Simulation summary

HSE06+D3 predicts that C6H12N2PdS4 (space group P-1, No. 2) has a theoretical lowest direct band-gap energy E_dir of 3.574 eV.
HSE06 gives Al2N4SiZn (space group I-42m, No. 121) a theoretical lowest direct band-gap energy E_dir of 4.781 eV.
r²SCAN gives Rb2TeO2F4 (space group I4/m) (-1.5% uniaxial strain along [100]) a theoretical lowest direct band-gap energy E_dir of 4.018 eV.
PBE0 predicts that stannite Cu2HgSnTe4 ((100) plane strained biaxially by +1.5%) has a theoretical lowest direct band-gap energy E_dir of 0.829 eV.
Measurements on unstrained AlCuTe2 (I-42d) find a band gap of 2.18 eV (single crystal, 80 K, absorption edge from transmission and reflection). HSE12s predicts that chalcopyrite AlCuTe2 (+1.6% [100] uniaxial strain, lateral dimensions fixed) has a theoretical lowest direct band-gap energy E_dir of 2.267 eV.
PBEsol0 gives MgLa2SiO6 (space group R-3) (-1.2% biaxial strain in the (0001) plane) a theoretical lowest direct band-gap energy E_dir of 6.327 eV.
HSE12 gives Pb6Se8Si (space group F-43m, No. 216) a theoretical lowest direct band-gap energy E_dir of 2.703 eV.
HSE06 gives F2OTi (space group Cmmm, No. 65) (using the NbOF2 cell parameters) a theoretical lowest direct band-gap energy E_dir of 3.217 eV.
HSE06+D3(BJ) gives C2H9N4Te4P (space group Cc, No. 9) a theoretical lowest direct band-gap energy E_dir of 1.938 eV and a hole effective mass (harmonic mean over directions) of 0.954 m_e.
SCAN+rVV10 gives C4H5N3O2 (space group P1) (at 1.5 GPa) a theoretical lowest direct band-gap energy E_dir of 2.319 eV.
B1WC predicts that AlIn5P6 (space group P31m, No. 157) has a theoretical lowest direct band-gap energy E_dir of 1.853 eV.
GGA-PBEsol gives In2N6Sc3Y (space group Amm2, No. 38) ((001) plane strained biaxially by -3.6%) a theoretical lowest direct band-gap energy E_dir of 0.864 eV.